## Ba2 O4 Sn1 (Pbam)
PET-OMat-S (machine-learned potential) results
volume: 17.6 Å³/atom
measured: Ba2 O4 Sn1 (I4/mmm): volume 16.17 Å³/atom (diffraction)